Calculated properties

BLYP predicts that Pd2CuIn (space group P4/mmm) has a cell volume per atom of 16.9 Å3/atom.
HSE06 hybrid DFT predicts that Ga5AlP4As2 (space group P3m1) (-2% uniaxial strain along [11-20]) has a cell volume per atom of 21.3 Å3/atom.
When NaBF4 (Cmcm) is measured, the volume is 12.11 Å³/atom (diffraction). HSE06 hybrid DFT predicts that ferruccite (sodium fluoborate) (space group #63) has a cell volume per atom of 12.3 Å3/atom.
PET-OMat-S (machine-learned potential) predicts that CaMgLaGa (space group F-43m) has a cell volume per atom of 27.9 Å3/atom.